{"formula": "tetragonal Ti3TaP2", "sg": "I4mm", "xc": "DFT-r2SCAN", "mean atomic volume [Å³/atom]": 15}
{"formula": "Sc2GaSb", "sg": "Cmcm", "case": "-1.2% uniaxial strain along [001]", "xc": "DFT-r2SCAN", "remark": "doubtful: the k-mesh, or the interpolation on it, may be too coarse", "minimum distance from Sc to its nearest neighbors [Å]": 2.842}
{"formula": "monoclinic Ga4CaO7", "sg": "C2/c", "case": "under uniaxial strain of +2.4% in the [100] direction", "xc": "DFT-PBEsol", "mean atomic volume [Å³/atom]": 14, "expt.": "unstrained Ga4CaO7 (C2/c): volume = 13.36 Å³/atom (diffraction)"}
{"formula": "tetragonal lithium aluminum diselenide (LiAlSe2)", "sg": "I-42d", "case": "under uniaxial strain of -0.8% in the [100] direction", "xc": "DFT-PBEsol", "mean atomic volume [Å³/atom]": 23}
{"formula": "hexagonal GaZr6P2", "sg": "P-62m", "xc": "SevenNet-0 (machine-learned potential)", "bulk modulus [GPa]": 133}
{"formula": "trigonal ordered In0.5Al0.5Sb0.5As0.5", "sg": "P3m1", "xc": "DFT-r2SCAN", "aggregate shear-wave velocity V_S [km/s]": 2.480, "Debye temperature from elastic constants [K]": 267.9}
{"formula": "orthorhombic Pt2Mn", "sg": "Pnma", "xc": "MACE-MPA-0 (machine-learned potential)", "E_f [eV atom⁻¹]": -0.4}
{"formula": "trigonal ZnCoBa2O2S2", "sg": "P3m1", "case": "+3.6% (0001) biaxial strain", "xc": "DFT-PBEsol", "magnetic moment per atom [μB/atom]": 0.4}
{"formula": "monoclinic In2Li4Ca3", "sg": "C2/m", "xc": "DFT-r2SCAN", "theoretical density [g/cc]": 2.835, "mean nearest-neighbour (NN) spacing [Å]": 2.783, "a [Å]": 9.493, "lattice constant b [Å]": 5.118, "unit cell dimension c [Å]": 10.15, "∠(a, c) of the conventional cell [degrees]": 116.3}
{"formula": "full-Heusler GaCo2Zr", "sg": "Fm-3m", "case": "-1% (001) biaxial strain", "xc": "DFT (LDA)", "mean atomic volume [Å³/atom]": 13}
{"formula": "orthorhombic LaSeO", "sg": "Cmce", "xc": "TASK", "conduction-band effective mass [m_0]": 0.51}
{"formula": "cubic SnBeLi2", "sg": "F-43m", "xc": "SevenNet-0 (machine-learned potential)", "remark": "without LO-TO splitting", "maximum zone-center phonon frequency (no LO-TO splitting) [cm^-1]": 323}
{"formula": "tetragonal Ga2S2Te", "sg": "I41md", "case": "under uniaxial strain of -0.5% in the [100] direction", "xc": "DFT-HSE06", "computed E_g [eV]": 3.1}
{"formula": "monoclinic C5H5NO3S", "sg": "P21/c", "case": "P = 1.5 GPa", "xc": "r2SCAN+D3(BJ)", "mean atomic volume [Å³/atom]": 9, "expt.": "C5H5NO3S (P21/c) at ambient pressure: volume = 10.26 Å³/atom (298 K, diffraction)"}
{"formula": "monoclinic CdAu5Pd6", "sg": "P2/m", "xc": "DFT-PBEsol", "average of the 12 shortest interatomic distances from the Cd site [Å]": 2.821}
{"formula": "Zr3Ti3N", "sg": "P1", "case": "at 1.5 GPa", "xc": "DFT-PBEsol", "mean atomic volume [Å³/atom]": 17}
{"formula": "trigonal BScN2", "sg": "P-3m1", "xc": "r2SCAN+rVV10", "harmonic mean of the directional hole effective masses [m_0]": 0.601}
{"formula": "orthorhombic silyl chloride (SiH3Cl)", "sg": "Cmc21", "case": "P = 1 GPa", "xc": "r2SCAN+D3(BJ)", "mean atomic volume [Å³/atom]": 14}
{"formula": "CdHg3Zn4Se8", "sg": "P3m1", "xc": "GW (G0W0@r2SCAN)", "computed E_g [eV]": 0.5}
{"formula": "Mg5Ag3", "sg": "Cmmm", "xc": "optPBE-vdW", "E_f [eV atom⁻¹]": -0.2}
{"formula": "orthorhombic ZnAg2GeSe3Te", "sg": "Amm2", "xc": "DFT-r2SCAN", "mean atomic volume [Å³/atom]": 26}
{"formula": "orthorhombic PdCoFe", "sg": "Pnma", "xc": "DFT-PBEsol", "DOS within ~0.4 eV of E_F [states/eV per atom]": 0.992, "spin polarization ratio near the Fermi energy [%]": -54.18, "G_H [GPa]": 57.26, "E_VRH [GPa]": 156.7, "largest atomic spin magnetic moment [μB]": 2.765, "Poisson's ratio (Hill)": 0.368}
{"formula": "trigonal Al6ScBN8", "sg": "P3m1", "xc": "TPSS", "computed direct gap E_g,dir [eV]": 3.044}
{"formula": "MoSe3", "sg": "Cmcm", "xc": "DFT-HSE06", "remark": "doubtful: it includes the strain energy of another functional's geometry", "E_f [eV atom⁻¹]": 0.0}